wurtzite-derived Zn2PN3, (001) biaxial strain, ε = -1% by HSE06 -> computed minimum direct energy gap 5.055 eV, E_strain 2.737 meV atom⁻¹, avg. in-plane stress (+ = tension) -4.170 GPa
C3H12GaN in R3m by r2SCAN+D4 -> average volume per atom 9.3 Å3/atom [experiment: volume 9.78 Å³/atom (150 K, diffraction)]